rev-vdW-DF2 run on SbGaSe2Te (space group P3m1) finished: volume = 26.2 Å³/atom
rigid-ion Morse (force field) run on rutile germanium dioxide, +0.75% biaxial strain in the (001) plane finished: volume = 9.5 Å³/atom; vs experiment: unstrained GeO2 (P42/mnm): volume = 9.22 Å³/atom (diffraction)
SevenNet-l3i5 (machine-learned potential) run on Rb2ZnPtCl6 (space group P-3m1) finished: volume = 26.9 Å³/atom
DFT-PBE run on TaNbO5 (space group I4mm) finished: volume = 19.2 Å³/atom
MACE-MPA-0 (machine-learned potential) run on TiCoAgAl (space group P4mm), -2.4% biaxial strain in the (001) plane finished: volume = 14.3 Å³/atom
DFT (LDA) run on V4Zn5 (space group I4/mmm) finished: volume = 12.8 Å³/atom; vs experiment: volume = 14.22 Å³/atom (diffraction)
DFT-PBE run on Ni3In3Sb2 (space group Pmm2) finished: volume = 21.2 Å³/atom
DFT-PBE run on nickel carbonate (space group R-3c), no spin finished: volume = 9.1 Å³/atom; vs experiment: NiCO3 (R-3c): volume = 9.05 Å³/atom (diffraction)
r2SCAN+D3(BJ) run on gold finished: volume = 17.5 Å³/atom; vs experiment: volume = 16.88 Å³/atom (293 K, diffraction)
rev-vdW-DF2 run on PbSe (space group Cmcm) finished: volume = 28.7 Å³/atom; vs experiment: PbSe (Fm-3m): volume = 28.45 Å³/atom (120 K, diffraction)
DFT-PBE run on BaSrV2O6 (space group P-6m2) finished: volume = 13.5 Å³/atom
PET-OMat-S (machine-learned potential) run on rock-salt BaSe (space group Fm-3m), +2.4% uniaxial strain along [111] finished: volume = 37.7 Å³/atom; vs experiment: unstrained BaSe (Fm-3m): volume = 35.94 Å³/atom (diffraction)
SCAN run on gallium phosphide finished: volume = 20.5 Å³/atom; vs experiment: volume = 20.24 Å³/atom (diffraction)
DFT-PBE run on CdZnS2 (space group R3m) finished: volume = 22.9 Å³/atom
MACE-MPA-0 (machine-learned potential) run on Ga5P3As2 (space group R3m) finished: volume = 21.9 Å³/atom
PET-MAD-S 1.6 (machine-learned potential) run on 2H-SiGe, -2% uniaxial strain along [1-100] finished: volume = 21.2 Å³/atom